We ran MACE-MPA-0 (machine-learned potential) on the point defect $\mathrm{Bi_{Cd}}$ (site 2 of 3) in Cd$_{3}$Zn$_{3}$S$_{4}$Se$_{2}$ (P3m1, No. 156) (substituted fraction x = 1/9) and found that its substitution energy E$_{sub}$ is 1.46 eV.
We ran DFT-PBE on the (100) surface of RuNbO$_{4}$ (Cmmm, No. 65) (13.0 Å slab) (remark: doubtful: it includes the strain energy of another functional's geometry) and found that its γ$_{surf}$ is 0.89 J/m^2.
We ran PBE+D3 on ordered PbSi$_{0.5}$Ge$_{0.5}$O$_{3}$ (Cm, No. 8) (remark: doubtful: it includes the strain energy of another functional's geometry) and found that its mixing enthalpy with respect to Cm PbGeO$_{3}$ and Cm PbSiO$_{3}$ is 62.00 meV/atom.
We ran HSE06@PBE on the (11-20) surface of GaAlO3 (R-3) (7.4 Å film) and found that its computed minimum direct energy gap is 3.890 eV. Experimentally, GaAlO3 (alloy, R-3c) has a band gap of 6.45 eV (film, XPS energy-loss onset).
We ran DFT (LDA) on a (10-10) surface slab of Sr (thickness ≈ 7 Å) and found that its DOS within ~0.2 eV of E$_{F}$ is 1.344 states/eV per atom.
When Li$_{2}$CuW$_{2}$O$_{8}$ (P-1, No. 2) is calculated with PBE0, the computed electronic band gap is 4.22 eV.
When a sheet of W2S3Se (P21/m) (1 layer) is calculated with TPSS (remark: doubtful), the CBM depth below vacuum is 3.50 eV.
When the (0001) surface of ilmenite-type MgGeO$_{3}$ (R-3, No. 148) (18.3 Å slab) is calculated with HSEsol, the computed minimum direct energy gap is 5.608 eV. In the lab, bulk MgGeO3 (Pbca) shows an optical gap of 5.68 eV (polycrystal, 295 K, diffuse reflectance).
We ran DFT-PBEsol on a two-dimensional structure of ZrSnSe$_{4}$ and found that its a-axis lattice constant is 3.714 Å, its unit-cell edge length b is 6.686 Å, its average distance from each atom to its closest neighbor is 2.685 Å, its vertical distance between the top and bottom atoms is 3.200 Å and its mean interatomic distance between zirconium and its 6 nearest neighbouring atoms is 2.688 Å.
We ran DFT-PBE on the (11-20) surface of wurtzite BeSe (3.7 Å slab) and found that its computed electronic band gap is 3.76 eV. In experiments on bulk BeSe (F-43m), the band gap is 4.2 eV.
We ran DFT-PBEsol on ordered Ta$_{0.5}$Nb$_{0.5}$Ru$_{3}$ (P4/mmm, No. 123) and found that its DOS within ~0.4 eV of E$_{F}$ is 1.071 states/eV per atom.
When the point defect $\mathrm{Va_{O}}$[0] (site 1 of 6) in ordered Hf$_{0.75}$Zr$_{0.25}$O$_{2}$ (Amm2, No. 38) (24 atoms per supercell, pure elements as reference) is calculated with DFT-PBE, the E$_{form}$ is 6.00 eV.
When AgFeAs (P4/nmm, No. 129) is calculated with DFT-PBE (remark: doubtful: it includes the strain energy of another functional's geometry), the ΔH$_{f}$ is 0.12 eV per atom.
When monoclinic MoN6NbWZr3 (Cm) is calculated with DFT (LDA) (remark: doubtful: it includes the strain energy of another functional's geometry), the ΔH$_{f}$ is -1.35 eV per atom.
When the (100) surface of Mg$_{2}$SnO$_{4}$ (Pbam, No. 55) (10.4 Å slab) is calculated with PBE+D3, the computed minimum direct energy gap is 1.845 eV.
When the (110) surface of B2 FeRh (12.6 Å slab) is calculated with DFT-PBEsol, the spin polarisation near the Fermi level is -65.95 % and the maximum spin magnetic moment on a single atom is 3.226 Bohr magnetons.
We ran DFT (LDA) on the point defect $\mathrm{Va_{O}}$[0] (next to 1 Nb and 1 Ta) in TaNbO$_{5}$ (Pmc2$_{1}$, No. 26) (28-atom supercell) (remark: doubtful) and found that its net spin magnetic moment per cell is 0.271 Bohr magnetons and its maximum spin magnetic moment on a single atom is 0.075 Bohr magnetons.
We ran HSE06@PBE on the (001) surface of baddeleyite-type HfO$_{2}$ (5.2 Å slab) and found that its CBM depth below vacuum is 2.29 eV. Measurements on HfO2 (phase not stated) find an electron affinity of 2.5 eV.
When a two-dimensional structure of gamma-InSe (2-layer stack) is calculated with PBE+D3(BJ), the average distance from each atom to its closest neighbor is 2.661 Å, the vertical distance between the top and bottom atoms is 13.70 Å and the avg. interlayer spacing is 8.322 Å.
We ran DFT (LDA) on a (100) surface slab of PtZnAl$_{4}$ (thickness ~9 Å, In replacing the outermost Al atoms) and found that its work function Φ is 4.46 eV.
When the (010) surface of In2GaP2As (Imm2) (6.2 Å film) is calculated with DFT-PBE, the γ$_{surf}$ is 0.61 J/m^2.
When a neutral Se-on-Cu antisite in stannite Cu2CdSnSe4 (I-42m) (32-atom cell, from the pure elements) is calculated with PET-OMat-S+D3(BJ) (machine-learned potential), the E$_{form}$ is 1.23 eV.
When the point defect $\mathrm{Bi_{Te}}$ (site 4 of 5) in ordered InSbSe$_{0.5}$Te$_{2.5}$ (Cm, No. 8) (20% Bi substitution) is calculated with r²SCAN+D3(BJ), the DOS within ~0.4 eV of E$_{F}$ is 0.326 states/eV per atom.
We ran DFT (LDA) on a two-dimensional structure of CdCl2-type CoCl$_{2}$ (4-layer stack) and found that its computed electronic band gap is 0.00 eV. In experiments on CoCl2 (R-3m), the band gap is 3.9 eV (film, 1 layer, scanning tunnelling spectroscopy at low temperature).
When cubic InP (F-43m, No. 216) is calculated with DFT-PBE, the computed electronic band gap is 0.44 eV. Experimentally, it has a band gap of 1.35 eV (sphalerite, at Γ).
When the point defect $\mathrm{Cd_{Au}}$ in LiAuF$_{6}$ (R-3, No. 148) (substituted fraction x = 1/4) is calculated with DFT-PBEsol, the net spin magnetic moment per cell is 3 Bohr magnetons and the maximum spin magnetic moment on a single atom is 0.391 Bohr magnetons.
When ZrTi4N5 (I4/m) is calculated with DFT-PBEsol, the DOS within ~0.2 eV of E$_{F}$ is 0.429 states/eV per atom, the VRH shear modulus G is 180.1 GPa, the polycrystalline Young's modulus (Hill) is 446.8 GPa, the elastic stiffness c11 is 572.9 GPa, the elastic stiffness c12 is 153.9 GPa and the elastic stiffness c13 is 131.8 GPa.
We ran DFT-r2SCAN on Al$_{3}$PAs$_{2}$ (Cm, No. 8) (remark: doubtful) and found that its electron effective mass is 0.32 m_e.
We ran DFT-PBEsol on tetragonal SrHfO$_{3}$ (I4/mcm, No. 140) and found that its ΔH$_{f}$ is -3.46 eV per atom. As measured, SrHfO3 (Pnma) has a formation enthalpy of -1784 kJ/mol (298 K, Kubaschewski's thermochemical tables).
We ran PBE+D3(BJ) on the (11-20) surface of Ga$_{2}$AlAs$_{3}$ (P3m1, No. 156) (4.0 Å slab) and found that its CBM depth below vacuum is 3.67 eV.
When a neutral As-on-In antisite (next to 3 As and 1 P) in InGaPAs (P1) (24-atom cell, from the pure elements) is calculated with DFT-PBEsol (remark: doubtful: it includes the strain energy of another functional's geometry), the E$_{form}$ is 1.52 eV.
When the point defect $\mathrm{Va_{In}}$[0] in Ba$_{4}$In$_{2}$S$_{5}$Te$_{2}$ (P4/mbm, No. 127) (26-atom supercell) is calculated with DFT-PBE, the maximum change in position of a host atom is 0.300 Å.